Crystal	Symmetry	Case	Functional	Result	lab value
Pt10PbGe	Pmmm	-	DFT (PBEsol)	bulk elastic modulus 237 GPa	-
CdZn4S2Se3	Imm2	-	TM	average electron effective mass 0.13 m_e	-
ZrB₁₂	Fm3̄m	-	DFT (PBEsol)	ρ_calc 3.674 g/cm3; average distance from each atom to its closest neighbor 1.758 Å; cell parameter a 7.364 Å; ⟨d⟩ from the Zr site to its 24 NNs 2.735 Å	density 3.63 g/cm³ (cubic, from X-rays), a = 7.408 Å (cubic)
Li₂Ba₇Sn₂P₁₂O₄₀	P1̄	-	DFT (PBEsol)	G_VRH 18.29 GPa; Hill-averaged Young's modulus 45.70 GPa; Poisson's ratio from the Hill-averaged bulk and shear moduli 0.249; vL (polycrystal) 3.672 km/s; transverse acoustic velocity vT in polycrystalline form 2.122 km/s	-
chalcopyrite CuGaS2	I-42d	-	hybrid DFT (HSE06)	volume 18.9 A^3/atom	volume 18.72 Å³/atom (diffraction)
ordered In₀.₂Al₀.₈P₀.₈As₀.₂	Imm2	-	B1WC	theoretical minimum direct band gap 2.062 eV	-
Y₄CNS₂	P2/m	(001) in-plane biaxial strain of +0.8%	DFT (PBEsol)	volume 17.9 A^3/atom	-
Fr₃CuAg₂As₂	C2/m	-	DFT (r2SCAN)	direction-averaged hole mass mh (harmonic mean) 0.932 m_e	-
Au₄MnSe₄	I4̄2m	lattice fixed to that of Au₄MnTe₄	DFT (r2SCAN)	average distance from each atom to its closest neighbor 2.587 Å; ⟨d⟩ from the Se site to its 5 NNs 2.731 Å	-
Ru2N	I41/amd	-	DFT (PBEsol)	volume 11.1 A^3/atom	-
VWZn	P3m1	-	DFT-LDA	electronic density of states near the Fermi level (within about 0.2 eV) 0.796 states/eV per atom; Fermi velocity averaged over the Fermi surface 2.958 10⁵ m/s	-
CsRbLi2Cd2Te4	C222	-	DFT (r2SCAN)	direction-averaged hole mass mh (harmonic mean) 0.591 m_e; G_VRH 11.25 GPa; Hill-averaged Young's modulus 28.35 GPa; Poisson's ratio from the Hill-averaged bulk and shear moduli 0.260; vL (polycrystal) 2.696 km/s	-